DFT results

USi$_2$ (I4$_1$/amd) by rev-vdW-DF2 => ΔH$_f$ -0.3 eV atom⁻¹; vs lab value: formation enthalpy -131 kJ/mol, or -0.451 eV/atom (direct-reaction calorimetry)
La$_2$ZrS$_5$ (Pnma) by BLYP => ΔH$_f$ -2.0 eV atom⁻¹
monoclinic Li$_2$ZrO$_3$ by DFT-HSE06 => ΔH$_f$ -2.8 eV atom⁻¹; vs lab value: formation enthalpy -1757.3 kJ/mol (298 K)
alpha-P$_4$S$_3$ (Pnma) by OFR2 => ΔH$_f$ -0.1 eV atom⁻¹; vs lab value: formation enthalpy -53.5 kcal/mol (298 K)
PbHfO$_3$ (Pbam) by PBE+D3 => ΔH$_f$ -2.6 eV atom⁻¹
RbTbSe$_2$ (R$\bar{3}$m) by revTPSS => ΔH$_f$ -1.8 eV atom⁻¹
δ-AuSn by revPBE => ΔH$_f$ -0.2 eV atom⁻¹; vs lab value: formation enthalpy -30.5 kJ/mol (at 273 K, by metal solution calorimetry)
rhombohedral CsGeCl$_3$ (R3m) by r²SCAN+D3 => ΔH$_f$ -1.6 eV atom⁻¹
γ-CuI (F$\bar{4}$3m) by HSE06, corrected for spin-orbit coupling => ΔH$_f$ -0.4 eV atom⁻¹; vs lab value: formation enthalpy -16 kcal/mol, or -0.347 eV/atom
hexagonal La$_2$O$_3$ (P$\bar{3}$m1) by r²SCAN0 => ΔH$_f$ -3.7 eV atom⁻¹; vs lab value: formation enthalpy -1799 kJ/mol (298 K)
NiSO4 (Cmcm) by LAK => ΔH$_f$ -1.5 eV atom⁻¹; vs lab value: formation enthalpy -872.9 kJ/mol (298.15 K)
hexagonal NiS by DFT-r2SCAN => ΔH$_f$ -0.5 eV atom⁻¹; vs lab value: formation enthalpy -92.8 kJ/mol (NiAs type, 298 K)
Ba$_3$GeS$_5$ (Pnma) by revPBE+D3 => ΔH$_f$ -1.7 eV atom⁻¹
B$_6$P (R$\bar{3}$m) by DFT-HSE06 => ΔH$_f$ -0.3 eV atom⁻¹; vs lab value: formation enthalpy -129.7 kJ/mol (298 K, from white phosphorus; uncertainty up to 25 kcal/mol; assumed Debye temperature used, vapour equilibrium)
ZrSe$_3$ (P2$_1$/m) by PBE+D3 => ΔH$_f$ -1.1 eV atom⁻¹
Ba3InS4Cl (I4/mcm) by HSE06+D3 => ΔH$_f$ -2.1 eV atom⁻¹